First-principles data

BiInSe₃ [P2₁/m]; HSE06; calculated least direct gap 1.62 eV
BaTeS₃ [Pnma]; HSE06; calculated least direct gap 2.91 eV
Li₃AuO₃ [P4₂/mnm]; HSE06; calculated least direct gap 3.83 eV
lithium nitride hydride (Li₄NH) [I4₁/a]; HSE06; calculated least direct gap 3.44 eV; density 1.25 g/cm³; energy above competing phases -4 meV/atom
ZrPtSn [F-43m]; HSEsol; calculated least direct gap 2.18 eV; calculated band gap with spin-orbit coupling 1.21 eV; density 10.70 g/cm³; energy above competing phases -264 meV/atom
Mg₂GaSbN₄ [Pc]; HSE06; calculated least direct gap 2.89 eV
barium zinc oxide (BaZnO₂) [P3₁21]; PBE0; calculated least direct gap 4.71 eV; calculated band gap with spin-orbit coupling 4.68 eV; density 5.79 g/cm³; energy above competing phases -16 meV/atom
ordered Mg₀.₂₅Hg₀.₂₅Cd₀.₅Se [I4̄2m]; r²SCAN+rVV10; calculated least direct gap 1.11 eV
zincblende Ge₀.₅Si₀.₅; HSE06; calculated least direct gap 2.50 eV; calculated band gap with spin-orbit coupling 1.04 eV; density 3.91 g/cm³; energy above competing phases 18 meV/atom; vs experimental value: Ge0.5Si0.5 (alloy, amorphous): optical gap = 1.45 eV (film, hydrogenated a-Si,Ge:H, about 50 at.% Ge, glow discharge, Tauc plot)
ilmenite-type zinc metagermanate; r2SCAN; calculated least direct gap 3.36 eV
ordered Cd₀.₈Zn₀.₂Te [R3m]; HSE06; calculated least direct gap 1.57 eV; calculated band gap with spin-orbit coupling 1.27 eV; vs experimental value: Cd0.8Zn0.2Te (alloy, F-43m): optical gap = 1.57 eV (300 K, transmission cut-on energy, optical transmission); Cd0.8Zn0.2Te (alloy, F-43m): band gap = 1.57 eV (300 K, optical transmission cut-on)
CaMg₅O₆ [C2/m]; HSE06; calculated least direct gap 6.15 eV